Calculated properties

Q: What does the RPA on formation and cohesion (on r2SCAN's orbitals) give for CuBe2GaS4 (space group I-4)?
A: The RPA energy of formation ΔEf is -1.03 eV per atom and the E_coh (RPA) is 3.94 eV per atom.

Task: estimate the the RPA on formation and cohesion (on r2SCAN's orbitals) result for zirconium titanate (ZrTiO4) (space group P2/c) (remark: from hcp Zr and hcp Ti).
Answer: RPA energy of formation ΔEf -3.38 eV per atom
When ZrTiO4 (Pbcn) is measured, the formation enthalpy is -2024.1 kJ/mol (298 K).

Task: estimate the the RPA on formation and cohesion (on r2SCAN's orbitals) result for Y5Sb3O14 (space group Pm).
Answer: RPA energy of formation ΔEf -2.97 eV per atom and E_coh (RPA) 5.87 eV per atom

Task: estimate the the RPA on formation and cohesion (on r2SCAN's orbitals) result for ScZrTa3Os5 (space group R3m) (remark: from hcp Zr).
Answer: RPA energy of formation ΔEf -0.41 eV per atom

Task: estimate the the RPA on formation and cohesion (on r2SCAN's orbitals) result for Cs2PtH6 (space group Fm-3m).
Answer: RPA energy of formation ΔEf -0.39 eV per atom

Task: estimate the the RPA on formation and cohesion (on r2SCAN's orbitals) result for Os3CuAl6 (space group P4/mmm).
Answer: RPA energy of formation ΔEf -0.48 eV per atom and E_coh (RPA) 5.35 eV per atom

Q: What does the RPA on formation and cohesion (on r2SCAN's orbitals) give for CaIn2 (space group Imma) (remark: from fcc In)?
A: The RPA energy of formation ΔEf is -0.39 eV per atom.

Task: estimate the the RPA on formation and cohesion (on r2SCAN's orbitals) result for kotoite (magnesium orthoborate).
Answer: RPA energy of formation ΔEf -2.95 eV per atom and E_coh (RPA) 5.68 eV per atom

Task: estimate the the RPA on formation and cohesion (on r2SCAN's orbitals) result for B24As3P (space group R3m).
Answer: RPA energy of formation ΔEf -0.24 eV per atom and E_coh (RPA) 5.46 eV per atom

Q: What does the RPA on formation and cohesion (on r2SCAN's orbitals) give for lithium hafnate (Li2HfO3) (space group C2/c)?
A: The RPA energy of formation ΔEf is -3.02 eV per atom and the E_coh (RPA) is 5.79 eV per atom.
When Li2HfO3 (C2/c) is measured, the formation enthalpy is -3.0644 eV/atom (monoclinic, 298 K).

Task: estimate the the RPA on formation and cohesion (on r2SCAN's orbitals) result for boron trioxide (B2O3) (space group R-3c).
Answer: RPA energy of formation ΔEf -2.53 eV per atom and E_coh (RPA) 6.25 eV per atom
Experimentally, B2O3 (hexagonal, P3121) has a cohesive energy of 6.4718 eV per atom (0 K). Experimentally, B2O3 (phase not stated) has a formation enthalpy of -2.6383 eV/atom (298 K).

Task: estimate the the RPA on formation and cohesion (on r2SCAN's orbitals) result for cristobalite-type boron phosphate.
Answer: RPA energy of formation ΔEf -2.47 eV per atom and E_coh (RPA) 5.60 eV per atom

Task: estimate the the RPA on formation and cohesion (on r2SCAN's orbitals) result for boron subarsenide (B6As) (space group Pmna) (remark: from grey As).
Answer: RPA energy of formation ΔEf -0.04 eV per atom

Task: estimate the the RPA on formation and cohesion (on r2SCAN's orbitals) result for MgB3N3Se (space group P-3).
Answer: RPA energy of formation ΔEf -1.32 eV per atom and E_coh (RPA) 5.68 eV per atom

Q: What does the RPA on formation and cohesion (on r2SCAN's orbitals) give for BaClF5 (space group P21/m)?
A: The RPA energy of formation ΔEf is -2.01 eV per atom and the E_coh (RPA) is 2.95 eV per atom.

Task: estimate the the RPA on formation and cohesion (on r2SCAN's orbitals) result for Si2B11P (space group Cm).
Answer: RPA energy of formation ΔEf -0.18 eV per atom and E_coh (RPA) 5.45 eV per atom

Task: estimate the the RPA on formation and cohesion (on r2SCAN's orbitals) result for LiZn2ScS4 (space group P3m1).
Answer: RPA energy of formation ΔEf -1.50 eV per atom and E_coh (RPA) 3.81 eV per atom

Task: estimate the the RPA on formation and cohesion (on r2SCAN's orbitals) result for orthorhombic BaSi2 (space group Pnma).
Answer: RPA energy of formation ΔEf -0.41 eV per atom and E_coh (RPA) 3.98 eV per atom
When it is measured, the formation enthalpy is -140 kJ/mol (powder, Knudsen effusion vapour pressures).

Q: What does the RPA on formation and cohesion (on r2SCAN's orbitals) give for ZrNbGe (space group I4/mmm) (remark: from hcp Zr)?
A: The RPA energy of formation ΔEf is -0.77 eV per atom.

Task: estimate the the RPA on formation and cohesion (on r2SCAN's orbitals) result for InAlSi2S6 (space group P1) (remark: from fcc In).
Answer: RPA energy of formation ΔEf -0.90 eV per atom

Q: What does the RPA on formation and cohesion (on r2SCAN's orbitals) give for monoclinic cupric fluoride?
A: The RPA energy of formation ΔEf is -1.75 eV per atom and the E_coh (RPA) is 3.32 eV per atom.
As measured, it has a formation enthalpy of -542.7 kJ/mol (298 K) and a cohesive energy of 3.55 eV per atom (heats of formation).

Task: estimate the the RPA on formation and cohesion (on r2SCAN's orbitals) result for BaB3C2N (space group C2).
Answer: RPA energy of formation ΔEf -0.64 eV per atom and E_coh (RPA) 6.00 eV per atom

Q: What does the RPA on formation and cohesion (on r2SCAN's orbitals) give for KSb (space group P21/c)?
A: The RPA energy of formation ΔEf is -0.52 eV per atom.
Measurements on KSb (P21/c) find a formation enthalpy of -83 kJ/mol, or -0.43 eV/atom (298 K, thermochemical tables).

Q: What does the RPA on formation and cohesion (on r2SCAN's orbitals) give for ScZrTa4C4 (space group R-3m) (remark: from hcp Zr)?
A: The RPA energy of formation ΔEf is -0.78 eV per atom.